## Sc₆BaTe₈ (#10)
DFT (r2SCAN) results
volume: 30.2 Å³ per atom

## BiAl₂Sb (#115)
DFT (r2SCAN) results
volume: 30.8 Å³ per atom

## Nb₄ZnS₈ (#216)
DFT (r2SCAN) results
volume: 19.4 Å³ per atom

## In₃AsSe₃ (#8)
HSEsol results
volume: 29.0 Å³ per atom

## Cu₇NaK₆Te₇ (#176)
r2SCAN+rVV10 results
volume: 27.4 Å³ per atom

## Co₂YSi₄ (#166)
DFT (r2SCAN) results
volume: 14.4 Å³ per atom

## TiCu2Ga7 (I4/mmm)
DFT (r2SCAN) results
volume: 15.7 Å³ per atom

## Mo₂WCuCsO₁₀ (#11)
r2SCAN+U results
volume: 14.8 Å³ per atom

## GaY₄Te₃ (#63)
DFT (r2SCAN) results
volume: 27.9 Å³ per atom

## MgRb₄O₃ (#14)
r2SCAN+rVV10 results
volume: 20.9 Å³ per atom

## CuGa₂O₄H (#11)
r2SCAN+D4 results
volume: 9.7 Å³ per atom

## ordered KBiTe₀.₈S₁.₂ (#2)
r2SCAN+rVV10 results
volume: 30.3 Å³ per atom

## Mo₂NaO₄F₅ (#5)
HSE06+D3 results
volume: 15.3 Å³ per atom

## TaAlO₄ (#65)
DFT (r2SCAN) results
volume: 10.3 Å³ per atom
experiment: TaAlO4 (C2/m): volume 11.73 Å³/atom (diffraction)

## AlMgAg₃SiO₆ (#188)
DFT (r2SCAN) results
volume: 11.1 Å³ per atom

## CuAl2PN4 (Pmn21)
DFT (r2SCAN) results
volume: 10.0 Å³ per atom

## GaB₂ (#191)
r2SCAN+rVV10 results
volume: 9.3 Å³ per atom

## LiC₂ (#191)
DFT (r2SCAN) results
volume: 6.7 Å³ per atom

## Ta₆Hf₂N₉ (#187)
DFT (r2SCAN) results
volume: 11.7 Å³ per atom

## Tl₄Rb₃I₇ (#146)
DFT (r2SCAN) results
volume: 46.6 Å³ per atom

## VGaO₃ (#194)
r2SCAN+U results
volume: 10.4 Å³ per atom

## rhombohedral TiCdO₃
DFT (r2SCAN) results
volume: 11.8 Å³ per atom
experiment: volume 11.85 Å³/atom (diffraction)

## KNa3SiO4 (P-1)
DFT (r2SCAN) results
volume: 13.6 Å³ per atom

## Ge₂MoO₆ (#60)
r2SCAN+U results
volume: 9.9 Å³ per atom

## Cu₂CaO₄ (#88)
hybrid DFT (HSE06) results
volume: 10.9 Å³ per atom

## BiNb₂Ta (#129)
DFT (r2SCAN) results
volume: 21.6 Å³ per atom

## H₁₂O₂₁N₆ (#5)
r2SCAN+rVV10 results
volume: 9.9 Å³ per atom

## InAg₃F₆ (#132)
r2SCAN+rVV10 results
volume: 14.0 Å³ per atom

## Sc2SbSe (Fd-3m)
DFT (r2SCAN) results
volume: 22.8 Å³ per atom

## Li8Cd4Sn4S15 (Pm)
DFT (r2SCAN) results
volume: 23.2 Å³ per atom

## Ir₆Ba₃KO₁₉ (#146)
DFT (r2SCAN) results
volume: 14.4 Å³ per atom

## ReAuN₂ (#194)
DFT-PBEsol results
volume: 11.6 Å³ per atom